First-principles data

Calculations on Zr2TaNb6Pb (P4/mmm, No. 123) with r²SCAN yield a volume of 19.5 Å³/atom.
As measured, MgGeO3 (R-3) has a volume of 9.67 Å³/atom (diffraction). With HSE, we obtain for ilmenite-type magnesium metagermanate a volume of 9.7 Å³/atom.
Experiment gives LuPO4 (I41/amd) a volume of 11.40 Å³/atom (diffraction). With r²SCAN, we obtain for lutetium(III) phosphate (LuPO4) (Cmcm, No. 63) a volume of 11.6 Å³/atom.
With HSE, we obtain for PbNd2S4 (I-42d, No. 122) a volume of 23.3 Å³/atom.
With HSE06+D3, we obtain for chalcopyrite MgSnAs2 a volume of 26.4 Å³/atom.
Calculations on NaSbSe2 (P3112, No. 151) with r2SCAN+rVV10 yield a volume of 25.4 Å³/atom.
With r²SCAN, we obtain for diiridium trioxide (Ir2O3) (R-3c, No. 167) (ISPIN = 1) a volume of 11.0 Å³/atom.
Calculations on Zr7NbMo (R3, No. 146) with r²SCAN yield a volume of 21.8 Å³/atom.
Experimentally, BaCdSbF (P4/nmm) has a volume of 25.53 Å³/atom (200 K, diffraction). With r2SCAN+rVV10, we obtain for BaCdSbF (P4/nmm, No. 129) a volume of 25.5 Å³/atom.
Calculations on Ag3SnGe4P6 (I-42m, No. 121) with r²SCAN yield a volume of 20.7 Å³/atom.
Calculations on AgCuRh2O4 (R-3m, No. 166) with r²SCAN yield a volume of 12.2 Å³/atom.
Calculations on ordered CdSe0.25S0.75 (P-4m2, No. 115) with r2SCAN+rVV10 yield a volume of 25.8 Å³/atom.